We ran r²SCAN on WVC2 in Pmm2 (remark: without LO-TO splitting) and found that its top zone-centre optical mode is 649 cm^-1. When TaRhPt2 in P4/mmm, no. 123 is calculated with PET-OMAD-S (machine-learned potential), the C44 is 144.3 GPa, the isotropic Poisson ratio (VRH) is 0.299, the longitudinal wave speed cL in a polycrystal is 4.781 km s⁻¹, the S-wave velocity of the polycrystalline material is 2.558 km s⁻¹ and the Debye temperature (elastic) is 345.4 K. When CdZn4S3Se2 in R3m is calculated with r²SCAN, the volume is 21.9 Å³ per atom. Experiment gives CuFeO2 (R-3m) a volume of 11.41 Å³/atom (diffraction). We ran HSE06 on rhombohedral CuFeO2 and found that its volume is 11.4 Å³ per atom.